Calculated properties

| crystal | symmetry | case | theory | calculated direct band gap [eV] | expt. |
|---|---|---|---|---|---|
| ScNbO4 | P-4m2 | - | hybrid DFT (HSE06) | 3.547 | ScNbO4 (monoclinic wolframite-type, P2/c): band gap = 4.8 eV (powder, UV-vis diffuse reflectance) |
| SrLaScO4 | I4mm | - | DFT-PBEsol | 3.307 | - |
| YGa2Al3N6 | P3m1 | +3% biaxial strain in (11-20), no Poisson relaxation | HSE06@PBE | 2.806 | - |
| NaBiS2 | R-3m | at 3 GPa | PBE0 | 2.864 | NaBiS2 (alloy, Fm-3m): band gap = 1.4 eV (nanostructure, optical absorption) |
| BaSrTi2O6 | P4/mmm | at a pressure of 3 GPa | DFT-PBE | 2.033 | BaSrTi2O6 (alloy, Pm-3m): smallest direct gap = 3.96 eV (film, optical transmittance) |
| Lu2Si2O7 | C2/m | - | HSE06@PBE | 6.591 | optical gap = 7.15 eV (10 K, exciton peak in synchrotron VUV luminescence excitation) |
| Mg2GeSiO6 | R3 | sheared by +1.5% between the [11-20] and [0001] axes | DFT-PBE | 4.537 | - |
| quartz (SiO2) | P3221 | - | PBE0@PBE | 8.615 | SiO2 (P42/mnm): optical gap = 8.75 eV (single crystal, 290 K, optical absorption threshold) |
| tetragonal PbTiO3 | P4mm | +1.6% biaxial strain in the (110) plane, other dimensions held | PBE+U | 2.928 | - |
| HfTi2SnO8 | Imm2 | - | WC | 1.736 | - |
| ordered Hf0.75Ti0.25O2 | P-4m2 | - | DFT-PBE | 2.326 | - |
| ScAlO3 | R3c | - | DFT-PBEsol | 4.728 | - |
| ordered Hf0.5Zr0.5O2 | Cmmm | - | PW91 | 3.509 | - |
| SnHfO4 | Pnc2 | - | GW (G0W0 from PBE) | 4.622 | - |
| K2NaCl3 | I4/mmm | (001) plane strained biaxially by -2% | HSE06@PBE | 6.249 | - |
| La4Ti3O12 | R-3 | - | DFT-PBEsol | 2.984 | band gap = 3.95 eV (powder, diffuse reflectance onset) |
| SrPbZrTiO6 | P4mm | +3% uniaxial strain along [001] | GW (G0W0 from PBE) | 4.189 | - |
| ordered Zn0.5Hg0.5Br2 | - | sheet, in-plane εxx = εyy = +3.6% | HSE06@PBE | 3.192 | - |
| TaNbO5 | Pmn21 | - | HSE06@PBE | 4.567 | - |
| TiSi2O6 | C2 | -3% biaxial strain in (001), no Poisson relaxation | hybrid DFT (HSE06) | 6.161 | - |
| GeS | P63mc | - | PBE0 | 2.695 | GeS (Pnma): smallest direct gap = 1.6 eV (single crystal, room-temperature absorption) |
| MgZnSe2 | R-3m | +2% uniaxial strain along [0001], other dimensions held | WC | 0.543 | - |
| SrBr2 | P42/mnm | in the CaBr2 lattice | RPBE | 5.042 | - |
| CsCu3O2 | P-3m1 | - | hybrid DFT (HSE06) | 2.911 | - |